DFT results

## struvite-type TlMgPO4·6H2O
the RPA on the volume (on r²SCAN's orbitals) results
V_RPA: 9.34 Å³/atom

## CaSrO2 in No. 123
diffusion Monte Carlo on cohesion (with LDA's fixed nodes, against r²SCAN) results
DMC correction to the cohesive energy: -0.13 eV/atom

## CrO5P in No. 62
HSE06+D3 results
maximum local magnetic moment: 0.80 Bohr magnetons
net magnetization: 0.00 T
energy of the lowest non-ferromagnetic order relative to the ferromagnetic state: -5 meV per magnetic atom

## CuSr2O3 in No. 71, double counting: following, bands: pbesol, kelvin: 600
PBEsol+DMFT at 600 K with no U on the anions, paramagnetic results
PM-state E_gap (DMFT): 0.0 eV
effective mass enhancement from dynamical mean-field theory: 1.02
linear specific-heat coefficient γ (DMFT, per f.u.): 1.7 mJ/(mol K²)
maximum persistent local magnetic moment along one axis in the paramagnetic state (DMFT): 0.02 Bohr magnetons
largest unscreened (instantaneous) local moment along one axis within DMFT: 0.54 Bohr magnetons
lab value: CuSr2O3 (single-chain cuprate, Immm): band gap 1.5 eV

## Cd2OTe in I-42d
HSE06 results
theoretical E_gap: 0.4 eV

## SrIr4B4 in P42/n
r²SCAN results
magnetic moment per atom: 0.0 μB per atom

## GaV3C in No. 63
r²SCAN results
shear modulus: 93 GPa
Young modulus: 240 GPa

## AlSr3Sb3 in No. 64
diffusion Monte Carlo on cohesion (with LDA's fixed nodes) results
DMC cohesive energy: 3.374 eV/atom

## Ba3Nb2O18P4(012) surface in No. 2
r²SCAN+rVV10 results
surface energy σ: 0.6 J/m2

## Sc2TeSe2 in No. 12
HSE06 results
theoretical minimum vertical gap between the valence and conduction bands: 1.30 eV
theoretical band gap with SOC: 0.60 eV

## Hf4MoC4 in I4/m
r²SCAN results
shear modulus: 155 GPa
Young modulus: 377 GPa

## Ga3MnMg2(111) surface in No. 63
r²SCAN results
electron work function: 3.9 eV